When Mo2Se3Te (space group P3m1) (+2.4% uniaxial strain along [11-20]) is calculated with SevenNet-l3i5+D3(BJ) (machine-learned potential), the average volume per atom is 21.2 Å3/atom.
We ran DFT (PBE) on Al<sub>2</sub>RuCo (space group P4/mmm, no. 123) (remark: doubtful) and found that its mean Fermi velocity ⟨v<sub>F</sub>⟩ is 3.664 10⁵ m/s.
We ran DFT (PBEsol) on Al<sub>3</sub>GaN<sub>4</sub> (space group Pm, no. 6) and found that its lowest q = 0 optical phonon frequency ν<sub>opt</sub> (minus sign if imaginary) is 171.1 cm^-1, its relative permittivity ε<sub>r</sub> (electronic contribution, averaged over directions) is 4.861 and its isotropically averaged refractive index n(λ → ∞) is 2.205.
When B2 AlRu (space group Pm-3m, no. 221) is calculated with DFT-LDA, the elastic modulus C<sub>44</sub> is 140.2 GPa, the isotropic Poisson ratio (VRH) is 0.283, the aggregate compressional wave velocity V<sub>P</sub> is 6.878 km/s, the isotropic aggregate V<sub>S</sub> is 3.786 km/s and the elastic-constant Debye temperature T<sub>D</sub> is 535.6 K. As measured, AlRu (Pm-3m) has a Poisson's ratio of 0.28 (polycrystal, experimental column of Table 8).
When β-Si3N4 (space group P63/m) (started as P63) is calculated with AM05, the average volume per atom is 10.5 Å3/atom. In experiments on Si3N4 (P63/m), the volume is 10.39 Å³/atom (200 K, diffraction).
We ran PBE+D3(BJ) on cubic BaCl<sub>2</sub> (space group Fm-3m, no. 225) and found that its average volume per atom is 32.2 Å3/atom. In the lab, it shows a volume of 32.95 Å³/atom (diffraction).
When SnGe<sub>5</sub>Se<sub>6</sub> (space group Pm, no. 6) is calculated with PET-MAD-S 1.6 (machine-learned potential), the lowest q = 0 optical phonon frequency ν<sub>opt</sub> (minus sign if imaginary) is 45.42 cm^-1.
We ran SevenNet-0+D3(BJ) (machine-learned potential) on ZnSnO<sub>2</sub> (space group P4mm, no. 99) (remark: without LO-TO splitting) and found that its highest-frequency Γ mode without LO–TO splitting is 582 cm^-1.
When CdPdHf<sub>4</sub> (space group C2/m, no. 12) (under uniaxial strain of -3% in the [010] direction) is calculated with DFT (PBE), the average volume per atom is 20.6 Å3/atom.
We ran RPBE on YB<sub>12</sub> (space group Fm-3m, no. 225) (remark: doubtful) and found that its DOS within ~0.4 eV of E<sub>F</sub> is 0.077 states/eV per atom.
When TiBaS<sub>3</sub> (space group Amm2, no. 38) is calculated with DFT (PBEsol), the average volume per atom is 21.8 Å3/atom. When TiBaS3 (P63/mmc) is measured, the volume is 22.92 Å³/atom (diffraction).
We ran MACE-MPA-0 (machine-learned potential) on MoWNb (space group P3m1, no. 156) and found that its average volume per atom is 16.6 Å3/atom.